Simulation summary

| formula | space group | case | experimental value | theory | remark | result |
|---|---|---|---|---|---|---|
| BaCoO3(100) slab | Cmcm | 8.5-Å-thick slab | - | HISS | doubtful | electron affinity 4.7 eV |
| ScHfMn4 | F-43m | vanadium incorporated on the manganese sublattice, site fraction 1/16 | - | PBEsol | - | lattice constant a 6.882 Å; mean dopant-site bond length (CN = 6) 2.445 Å; lattice volume change on a per-atom basis 0.911 % |
| MgNi2As(010) slab | Cmcm | 4.8-Å-thick slab | - | r2SCAN | - | surface energy 1.2 J/m^2 |
| SrIr2In2(100) slab | I4/mmm | 4.5-Å-thick slab | - | HSE06 | - | computed E_gap 0.0 eV |
| InO | I4/mmm | lead incorporated on the indium sublattice (Pb_In), with 10% lead | - | Hartree-Fock | - | net spin magnetisation per cell 1 μ_B; highest spin magnetic moment among all atomic sites 0.157 μ_B |
| HfSnS3Se(110) slab | Imm2 | 10.4-Å-thick slab | - | HSE12s | - | ionization potential 6.7 eV |
| Sr2Rh3CuGa4 | P-4m2 | neutral hydrogen interstitial (H_i), supercell size: 30 atoms, reference: pure elements | - | PBEsol | - | formation energy E_f 0.0 eV |
| Rh2ZnGe(110) slab | Fm-3m | 10.6-Å-thick slab | - | r2SCAN+D3(BJ)-ATM | - | E_vac − E_F 4.9 eV |
| W3MoS8 | P-6m2 | neutral sulfur-on-molybdenum antisite (S_Mo), supercell of 48 atoms | Mo0.25W0.75S2 (alloy, P63/mmc): band gap = 2.27 eV (1 layer, 300 K, scanning tunnelling spectroscopy) | HSE06+D3(BJ) | - | computed maximum gap around the Fermi energy 0.563 eV; computed energy gap between occupied and unoccupied states 0.357 eV |
| RbGeF2Cl | P2_1/m | - | - | optB88-vdW | doubtful | reciprocal of the direction-averaged inverse hole effective mass 1.317 m_e |
| Ta2WMo2 | Fmm2 | neutral vacancy on the molybdenum sublattice (V_Mo) (8-fold site), supercell size: 35 atoms, reference: pure elements | - | PET-OMat-S (machine-learned potential) | - | formation energy E_f 3.7 eV |
| Heusler ScPd2Al | Fm-3m | (110) surface, 6.7 Å film | - | r2SCAN+SOC | - | E_vac − E_F 4.1 eV |
| BaCaRh6Ge4 | P6/mmm | - | - | PET-OMAD-S (machine-learned potential) | doubtful: the cell and its end members may not have kept one structure | energy relative to the composition-weighted average of BaRh3Ge2 and CaRh3Ge2 in their P6/mmm forms 8.310 meV/atom |
| cubic antiperovskite PdCu3N | - | platinum incorporated on the palladium sublattice (Pt_Pd), site fraction 1/8 | - | LDA | doubtful: it includes the strain energy of another functional's geometry | ΔE_sub 0.4 eV |
| BaRh2Zn | R-3m | silver incorporated on the rhodium sublattice (Ag_Rh), with 12.5% silver | - | r2SCAN+SOC | - | DOS within ~0.4 eV of E_F 0.540 states/eV per atom |
| KO3Br(11-20) slab | R3m | 5.9-Å-thick slab | - | PET-MAD-S 1.6+D3(BJ) (machine-learned potential) | - | surface energy 0.3 J/m^2 |